DFT results

Within HSE, rhombohedral SrPdF$_6$ (strontium palladium fluoride) [No. 166] is found to have a calculated smallest direct gap of 4.34 eV.
tetragonal RbKSrWO$_5$ [No. 129] was studied in r²SCAN, where its atomic volume equals 16.9 Å³ per atom.
NiNbN2 [C2/m] was studied in r2SCAN+rVV10 (remark: the magnetic order is undecided), where its lowest energy among non-FM spin configurations, referenced to FM equals 3 meV per magnetic atom.
Within r2SCAN+rVV10, tetragonal Be$_6$AsP$_3$ [No. 137] is found to have an enthalpy of formation of -0.29 eV per atom.
When LiSrH3 (Pm-3m) is measured, the density is 2.877 g/cm³ (perovskite, X-ray powder diffraction). Within r²SCAN, inverse perovskite LiSrH$_3$ [No. 221] is found to have a theoretical density of 2.96 g/cc, a formation energy ΔE$_{cp}$ relative to the most competing phases of -23 meV atom⁻¹ and a cohesive energy (E$_{coh}$) of 2.68 eV per atom.
Within r²SCAN, rhombohedral NH$_4$SnI$_5$ [No. 160] (spin-restricted) is found to have a theoretical density of 3.30 g/cc and a cohesive energy (E$_{coh}$) of 2.55 eV per atom.
In experiments on SnCl2 (phase not stated), the formation enthalpy is -325.1 kJ/mol (298 K, marked uncertain). hexagonal SnCl$_2$ (tin chloride) [No. 176] was studied in r2SCAN+rVV10, where its enthalpy of formation equals -1.21 eV per atom.
Measurements on Cu2SO4 (Fddd) find a formation enthalpy of -179.6 kcal/mol, or -1.113 eV/atom (298 K). Within GGA-PBE, orthorhombic Cu$_2$SO$_4$ [No. 70] is found to have an enthalpy of formation of -0.85 eV per atom.
Within r²SCAN, monoclinic NaB$_2$F$_7$ [No. 5] is found to have a rigidity modulus of 5.5 GPa and a Young modulus of 14 GPa.
When SbOCl (P21/c) is measured, the density is 4.36 g/cm³ (single crystal, X-ray density from cell, X-ray diffraction). tetragonal SbOCl [No. 129] was studied in r2SCAN+rVV10, where its theoretical density equals 5.42 g/cc and its cohesive energy (E$_{coh}$) equals 3.63 eV per atom.
Li2HfWO6 [R3] was studied in r²SCAN, where its enthalpy of formation equals -2.79 eV per atom.
Within PBE+U, Cu2MnF6 [P21/c] is found to have a net magnetic moment μ of 0.00 μB per atom.
The (100) surface of rock-salt YSb [Fm-3m] was studied in r2SCAN+rVV10, where its surface energy γ equals 0.74 J m⁻².
Within r²SCAN, orthorhombic KAlICl$_3$ [No. 33] is found to have a theoretical density of 2.56 g/cc, a formation energy ΔE$_{cp}$ relative to the most competing phases of 12 meV atom⁻¹ and a cohesive energy (E$_{coh}$) of 3.40 eV per atom.
tetragonal RaAg$_2$Hg$_2$S$_4$ (radium silver mercury sulfide) [No. 125] was studied in r2SCAN+rVV10, where its calculated energy band gap equals 1.89 eV.
Li3BO3 [P21/c] was studied in r2SCAN+rVV10, where its net magnetic moment μ equals 0.00 μB per atom.
Within HSEsol, rhombohedral YAgSe$_2$ (yttrium silver selenide) [No. 166] is found to have an atomic volume of 23.3 Å³ per atom.
Measurements on BeH2 (phase not stated) find a formation enthalpy of -4.6 kcal/mol, or -0.0665 eV/atom (298.15 K). tetragonal BeH$_2$ (beryllium hydride) [No. 122] was studied in GGA-PBE, where its enthalpy of formation equals -0.05 eV per atom.
orthorhombic Li$_3$Zn$_2$B$_2$O$_5$(BO$_3$) [No. 38] was studied in HSE, where its calculated energy band gap equals 5.50 eV.
Experimentally, SrMgF4 (P21) has a volume of 13.31 Å³/atom (298 K, diffraction). Within PBE0, orthorhombic SrMgF$_4$ (strontium magnesium fluoride) [No. 63] is found to have an atomic volume of 13.8 Å³ per atom.
orthorhombic Cs$_3$RbTe$_2$ (cesium rubidium telluride) [No. 26] was studied in HSE, where its calculated energy band gap equals 2.58 eV.
rhombohedral Na$_5$Ag$_3$F$_8$ (sodium silver fluoride) [No. 166] was studied in r²SCAN, where its atomic volume equals 13.2 Å³ per atom.
tetragonal Li$_3$ScCu$_2$Ge$_2$ (lithium scandium copper germanide) [No. 122] was studied in GGA-PBE, where its net magnetic moment μ equals 0.00 μB per atom.
orthorhombic BaZn$_2$BiAs (barium zinc bismuth arsenide) [No. 62] was studied in r2SCAN+D3, where its atomic volume equals 25.9 Å³ per atom.
monoclinic Ca$_2$(CN$_2$)Cl$_2$ [No. 12] was studied in r²SCAN, where its enthalpy of formation equals -1.78 eV per atom.
tetragonal Cs$_4$CoO$_2$Te [No. 141] was studied in r²SCAN, where its net magnetic moment μ equals 0.00 μB per atom.
tetragonal CsAu$_2$Bi intermetallic [No. 141] was studied in r2SCAN+rVV10, where its theoretical density equals 7.94 g/cc, its formation energy ΔE$_{cp}$ relative to the most competing phases equals 192 meV atom⁻¹, its cohesive energy (E$_{coh}$) equals 2.87 eV per atom and its DOS at E$_F$ equals 0.14 per eV per atom.
In experiments on YRuO3 (Pnma), the ordered moment is 0.33 μB (for Ru, 1.7 K, neutron powder diffraction). orthorhombic YRuO$_3$ (yttrium ruthenium oxide) [No. 63] was studied in r²SCAN, where its maximum local magnetic moment equals 0.60 μB, its μ$_{0M}$ equals 0.00 T and its lowest energy among non-FM spin configurations, referenced to FM equals -43.8 meV per magnetic atom.
trigonal MgGa$_2$Te$_2$Cl$_2$ [No. 156] was studied in r2SCAN+rVV10, where its enthalpy of formation equals -1.14 eV per atom.
Within r²SCAN, tetragonal SrCa$_3$Sn$_2$ intermetallic [No. 122] is found to have a net magnetic moment μ of 0.00 μB per atom.
Within r²SCAN, monoclinic Mg$_2$Ni$_3$O$_8$ (magnesium nickel oxide) [No. 12] (spin-restricted) is found to have a theoretical density of 4.68 g/cc and a cohesive energy (E$_{coh}$) of 4.65 eV per atom.
orthorhombic BaTb$_2$O$_4$ (barium terbium oxide) [No. 62] was studied in HSE (remark: 4f levels left out), where its calculated energy band gap equals 4.72 eV.